* Mg3ZnO4 in C2/m: rSCAN calculated min. direct gap 4.493 eV
* tetragonal LaOF, -3.6% [110] uniaxial strain: HSE06@PBE calculated min. direct gap 7.014 eV
* KBa4Sb3O in I4/mcm, tetragonal, -1% [001] uniaxial strain: PW91 calculated min. direct gap 1.145 eV
* ordered Sc0.5Ga0.5N in P-4m2, tetragonal: GW (G0W0@PBE) calculated min. direct gap 3.761 eV
* LuTaO4 in Cmmm, orthorhombic: HSE06 calculated min. direct gap 4.262 eV
* ordered In0.25Ga0.5Al0.25P in Amm2, orthorhombic: HSE06@PBE calculated min. direct gap 2.141 eV
* ordered Mg0.5Zn0.5Te in R3m, rhombohedral: PBE0 calculated min. direct gap 3.114 eV
* WSTe in P63mc: GW (G0W0@PBE) calculated min. direct gap 1.884 eV
* TaNbO5 in Pm: PBE0 calculated min. direct gap 4.361 eV
* MgZn2O3 in P3m1, +1.5% biaxial strain in the (0001) plane: HSE06@PBE calculated min. direct gap 2.955 eV [lab value: MgZn2O3 (alloy, P63mc): band gap 3.99 eV (film, optical transmission)]
* ScSi2VO8 in I-4m2, tetragonal: PBEsol0 calculated min. direct gap 3.135 eV
* Ba3ZrHf2O9 in P4/mmm, tetragonal, +3% [001] uniaxial strain: HSE06@PBE calculated min. direct gap 5.362 eV
* In2Ga2SSe3 in P3m1: HSE06@PBE calculated min. direct gap 1.234 eV
* BN in Fmm2, orthorhombic, (010) in-plane biaxial strain of +1.5%: GW (G0W0@PBE) calculated min. direct gap 6.058 eV [lab value: BN (hexagonal (h-BN), P63/mmc): smallest direct gap 6.4 eV (film, 300 K, photocurrent spectroscopy)]
* ordered Cd0.25Mg0.75O in P-4m2, tetragonal: r²SCAN calculated min. direct gap 2.245 eV
* InGaO3 in R3m, rhombohedral: HSE06@PBE calculated min. direct gap 3.178 eV [lab value: InGaO3 (β-Ga2O3 type, C2/m): band gap 3.3 eV (approximate)]
* ordered Hf0.75Zr0.25O2 in Amm2, orthorhombic, +1.6% biaxial strain in (100), no Poisson relaxation: r²SCAN calculated min. direct gap 4.992 eV
* cubic perovskite RbZnF3 in Pm-3m, cubic, (110) in-plane biaxial strain of -1%: GW (G0W0@LDA) calculated min. direct gap 8.875 eV
* AlBNP in P-6m2, hexagonal, (0001) in-plane biaxial strain of -1.6%: HSE06@PBE calculated min. direct gap 1.421 eV
* LiNbO2S in Cc, monoclinic, (001) in-plane biaxial strain of +1.5%: PBEsol calculated min. direct gap 0.847 eV
* ordered Rb0.5K0.5H2N in Pm, monoclinic: HSE06 calculated min. direct gap 3.737 eV
* K2CuAs in Cmcm, orthorhombic, P = 4.5 GPa: PBEsol0 calculated min. direct gap 2.648 eV
* Zn4HfSnO8 in P2/m, monoclinic: HSE06@PBE calculated min. direct gap 3.197 eV
* ordered In0.5Ga0.5AlO3 in R3, rhombohedral, (0001) in-plane biaxial strain of -1.2%: GW (G0W0@PBE) calculated min. direct gap 5.189 eV